Simulation summary

formula	space group	system	expt.	theory	remark	result
BaS4Sr3	Pm-3m, #221	-	-	GGA-PBEsol	-	density 3.906 g/cm³; mean distance to the nearest neighbour 3.039 Å; lattice constant a 6.079 Å; mean distance from Ba to its 6 nearest neighbours 3.039 Å; mean distance from Sr to its 6 nearest neighbours 3.039 Å
diyttrium carbide	R-3m, #166	-1% biaxial strain parallel to (0001)	unstrained Y2C (R-3m): volume 22.71 Å³/atom (diffraction)	GGA-PBEsol	-	volume 22.0 Å³/atom
BrClLi2	P4/mmm, #123	-	-	HSE06@PBE	-	calculated band gap 6.90 eV
AlIn2N3	P-3m1, #164	uniaxial [0001] strain of +1.2%	-	PBEsol on HSE06 bands + SOC	-	electron mobility at 300 K (mean over directions) 1338 cm²/(V s); electron mobility at 300 K (along the stress) 1449 cm²/(V s); electron mobility at 300 K (across the stress, on average) 1283 cm²/(V s); hole mobility at 300 K (mean over directions) 41.39 cm²/(V s); hole mobility at 300 K (along the stress) 55.38 cm²/(V s); hole mobility at 300 K (across the stress, on average) 34.39 cm²/(V s)
Al3N2P	Imm2, #44	-	-	GGA-PBEsol	-	formation energy -1.01 eV/atom
cubic cesium potassium antimonide	-	at a pressure of 4.5 GPa	-	GGA-PBEsol	without LO-TO splitting	highest zone-center phonon 142 cm-1
GaInN2	P3m1, #156	-2% biaxial strain parallel to (0001)	-	GGA-PBE	-	energy relative to the unstrained cell 10.32 meV/atom; mean in-plane stress, positive in tension -6.015 GPa
AlAs2Ga	P3m1, #156	uniaxial [0001] strain of +2.4%	-	revTPSS	-	volume 23.2 Å³/atom
In2NAs	P-4m2	-	-	MACE-MPA-0 (machine-learned potential)	-	volume 21.8 Å³/atom
Li2O2Pd	Immm, #71	-	-	GGA-PBEsol	-	longest distance from O to its first shell of neighbours 2.039 Å
B2 AuMg	-	-	-	PET-OMAD-S (machine-learned potential)	-	longitudinal speed of sound in a polycrystal 3.463 km/s; transverse speed of sound in a polycrystal 1.726 km/s; elastic Debye temperature 223.2 K
CdPbSe3Sn	P3m1, #156	in the MgPbSnSe3 lattice	-	DFT-LDA	-	density of states within about 0.2 eV of the Fermi level 0.024 states/eV per atom